Calculated properties

Formula; Space group; System; Functional; Volume [Å³ per atom]; experiment
PdS2; Pbca, no. 61; -; PBE+D3(BJ); 18.2; volume = 18.99 Å³/atom (diffraction)
Cu2Sc; I4/mmm, no. 139; +1.6% equibiaxial strain in (001); PET-MAD-S 1.6 (machine-learned potential); 15.2; -
InSbSe2Te; R3m, no. 160; -; r2SCAN+D3(BJ); 27.9; -
TiMo; Cmmm; -1.6% uniaxial strain along [010]; SevenNet-l3i5 (machine-learned potential); 16.0; -
CoPd2Si6; P-3m1, no. 164; -; DFT (PBEsol); 14.6; -
BiO4Sb; Cmmm, no. 65; uniaxial strain ∥ [001]: +2.4%; CHGNet 0.3.0 (machine-learned potential); 14.8; unstrained BiO4Sb (C2/c): volume = 12.86 Å³/atom (293 K, diffraction)
TiTaRuCu; F-43m; -2.4% biaxial strain in the (001) plane; PET-OMAD-S (machine-learned potential); 14.8; -
tetragonal O3PbTi; P4mm, no. 99; -; DFT (PBEsol); 12.6; volume = 12.68 Å³/atom (298 K, diffraction)
LuO7Si2Y; C2, no. 5; uniaxial strain ∥ [001]: -0.8%; r2SCAN meta-GGA; 12.8; -
Mg3Sb2; Pn-3m, no. 224; -; PBE+D3; 28.6; Mg3Sb2 (P-3m1): volume = 26.18 Å³/atom (diffraction)
YScTa2O8; C2; -; DFT-LDA; 11.2; -
GaN; -; -; PET-OMAD-S (machine-learned potential); 11.4; volume = 11.52 Å³/atom (diffraction)
LiNiOS; R3m, no. 160; at 8 GPa; DFT (PBE); 10.6; -
Al3Ga2InN6; Cm, no. 8; uniaxial strain ∥ [001]: +1%; DFT (PBEsol); 11.6; -
AgAlGd; P21/m, no. 11; -; PBE+U; 22.2; -
CCaO3; Ama2, no. 40; +1% equibiaxial strain in (001); PET-OMat-S (machine-learned potential); 12.9; unstrained CCaO3 (Ama2): volume = 12.51 Å³/atom (293 K, diffraction)
AlAuLu; F-43m, no. 216; -; r2SCAN meta-GGA; 22.6; -
WP; P-6m2; -; r2SCAN meta-GGA; 14.5; WP (Pnma): volume = 14.39 Å³/atom (diffraction)
AlCuNi6; P4/mmm, no. 123; -; SevenNet-0 (machine-learned potential); 11.1; -
CuNb2Ru; P4/mmm, no. 123; uniaxial strain ∥ [001]: -2%; PET-OMat-S (machine-learned potential); 15.7; -
cubic MoO3Sr; Pm-3m, no. 221; -; DFT (PBE); 12.8; -
Al2AsP; Cm, no. 8; -; PET-OMat-S (machine-learned potential); 22.1; -
FeGe2La2Mo; P-4m2, no. 115; -; DFT (PBE); 22.0; -
HfOs; Pm-3m, no. 221; -; vdW-DF-cx; 16.9; volume = 16.99 Å³/atom (diffraction)